Computed values

According to hybrid DFT (HSE06), Cu2BaSe2 (I41/amd) has a theoretical band gap of 2.67 eV. Measurements on Cu2BaSe2 (Pnma) find a band gap of 1.63 eV (diffuse reflectance).